DFT results

B5P3As2 [Imm2, no. 44]
functional: LDA
ΔEf: -0.29 eV/atom

WC-type molybdenum monocarbide
functional: r2SCAN
average DOS within approximately ±0.2 eV of the Fermi level: 0.195 states/eV per atom
average vF: 5.884 10⁵ m/s

LaAgO2 (11-20) surface [P63/mmc, no. 194], slab thickness = 3.8 Å
functional: PBE+D3(BJ)
electron affinity (EA): 1.59 eV

Ruddlesden-Popper Ba2SnO4 [I4/mmm], (001) surface, 19.9 Å film
functional: r2SCAN+D3(BJ)
electron affinity (EA): 0.83 eV

SnSiO4, (010) film, ~9 Å thick ({100} of the parent tetragonal lattice), outermost O replaced by Se
functional: HSE06
electron affinity (EA): 4.38 eV

In2AlGaO6 [R3, no. 146], aluminum-site lead (Pb_Al), substituted fraction x = 1/4
functional: PET-OMat-S (machine-learned potential)
substitutional energy: 6.39 eV

TaMoS4, neutral tantalum vacancy (V_Ta) in a sheet, supercell of 36 atoms
functional: r2SCAN
thickness between the outermost atoms: 3.110 angstrom
average displacement of first-nearest-neighbor atoms away from the defect site: 0.042 angstrom
maximum host-atom displacement Δr_max: 0.092 angstrom

lanthanum lutetium oxide (LaLuO3) [P3m1, no. 156], (11-20) facet, slab thickness = 7.5 Å
functional: PBE
ionization potential: 4.17 eV

MgZn3O4 [Pm-3m, no. 221]
functional: PBEsol
remark: doubtful: it includes the strain energy of another functional's geometry
enthalpy of mixing ΔH_mix from the Fm-3m end members ZnO and MgO: -7.238 meV/atom

Bi4S3Te3 [Cm]
functional: PBE0@PBE
calculated largest spacing between adjacent energy levels near the Fermi level: 1.029 eV
calculated HOMO-LUMO energy gap ΔEHL: 1.029 eV
experimental value: Bi2Te1.5S1.5 (alloy, R-3m): band gap 0.2 eV (ARPES at 10-80 K)

CsRbF2 [R-3m], (11-20) surface, 8.4 Å film
functional: r2SCAN
calculated energy band gap: 5.12 eV

Fe4Ni [I4/m]
functional: PET-OMat-S (machine-learned potential)
average volume per atom: 11.6 Å³/atom

HfZrNb2N4 [Pmm2]
functional: PBEsol
ρ: 9.695 g/cm³
mean NN distance: 2.207 angstrom
average bond length from Zr to its 6 closest atoms: 2.265 angstrom
average bond length from Hf to its 6 closest atoms: 2.246 angstrom

SiC [P-6m2], sheet, 3 layers
functional: LDA
electron affinity (EA): 3.77 eV
experimental value: SiC (6H, P63mc): electron affinity 3.8 eV

V2W3 (1 1 0) surface [C2/m, no. 12], slab thickness = 8.2 Å
functional: optB88-vdW
calculated energy band gap: 0.00 eV

Ta2NbTe6 (0 1 0) surface [Cm, no. 8], slab thickness = 3.6 Å
functional: PBE
average DOS within approximately ±0.2 eV of the Fermi level: 0.855 states/eV per atom